Calculated properties

CuIrW2 (Pmm2, No. 25), on the lattice of W2IrPt by DFT (r2SCAN) → density of states within about 0.2 eV of the Fermi level 0.631 states/eV per atom, mean Fermi velocity 4.107 10⁵ m/s, Drude plasma energy (mean over directions) 4.849 eV, resistivity times mean free path, ρλ (mean over directions) 10.37 10⁻¹⁶ Ω m²
Cu3Au-type Cu3Pd, -0.8% biaxial strain in the (001) plane by DFT-PBEsol → density of states within about 0.2 eV of the Fermi level 0.377 states/eV per atom, Drude plasma energy (mean over directions) 6.991 eV, Drude plasma energy (in the basal plane) 7.007 eV, Drude plasma energy (along c) 6.959 eV, resistivity times mean free path, ρλ (mean over directions) 8.013 10⁻¹⁶ Ω m², resistivity times mean free path, ρλ (in the basal plane) 8.065 10⁻¹⁶ Ω m²
fcc Ir (Fm-3m, No. 225) by DFT (r2SCAN) → density of states within about 0.2 eV of the Fermi level 0.877 states/eV per atom, mean Fermi velocity 8.173 10⁵ m/s, Drude plasma energy (mean over directions) 10.77 eV, resistivity times mean free path, ρλ (mean over directions) 3.746 10⁻¹⁶ Ω m²; vs measured: Ir (Fm-3m): product of resistivity and mean free path = 3.8 10⁻¹⁶ Ω m² (film, 295 K, by Fuchs' model, Fuchs-Sondheimer fit of resistivity against thickness)
Hf2CP (P-3m1) by DFT-PBEsol → density of states within about 0.2 eV of the Fermi level 0.522 states/eV per atom, mean Fermi velocity 3.405 10⁵ m/s, shear modulus (Hill average) 80.77 GPa, Young's modulus (Hill average) 211.6 GPa, elastic constant C11 323.9 GPa, elastic constant C12 112.6 GPa